Compound & Symmetry & Functional & Remark & Highest phonon wavenumber at q = 0 (without LO–TO splitting) [cm-1] & experimental value \\
\hline
BeGe$_{2}$F$_{6}$ & C2 & r2SCAN+rVV10 & without LO-TO splitting & 801 & - \\
alpha-PbO2-type MgH$_{2}$ & - & DFT-r2SCAN & without LO-TO splitting & 1500 & - \\
cubic KBH4 & F-43m & DFT-r2SCAN & without LO-TO splitting & 2385 & KBH4 (rock salt type, face-centred cubic, Fm-3m): highest zone-centre phonon 2305 cm⁻¹ (powder, Raman spectroscopy) \\
Tb$_{2}$Cd$_{3}$Si$_{3}$O$_{12}$ & Ia$\bar{3}$d & DFT-PBEsol & without LO-TO splitting & 947 & - \\
VO2F & Cc & DFT-r2SCAN & without LO-TO splitting & 1045 & - \\
CsLi$_{2}$(OH)$_{3}$ & P2$_{1}$/m & DFT-r2SCAN & without LO-TO splitting & 3821 & - \\
sodium tantalum molybdenum oxide (NaTaMoO$_{6}$) & R3 & DFT-r2SCAN & without LO-TO splitting & 983 & - \\
NaGaGeO$_{4}$ & I$\bar{4}$ & DFT-r2SCAN & without LO-TO splitting & 846 & - \\
Li$_{3}$ICl$_{6}$ & P$\bar{1}$ & r2SCAN+D4 & without LO-TO splitting & 388 & - \\
rubidium calcium hafnium oxide (Rb$_{2}$CaHfO$_{4}$) & P2/c & DFT-r2SCAN & without LO-TO splitting & 602 & - \\
KCuZrSe3 & Cmcm & r2SCAN+rVV10 & without LO-TO splitting & 236 & - \\
LaB$_{2}$N$_{3}$ & P6$_{3}$/mcm & DFT-r2SCAN & without LO-TO splitting & 1164 & - \\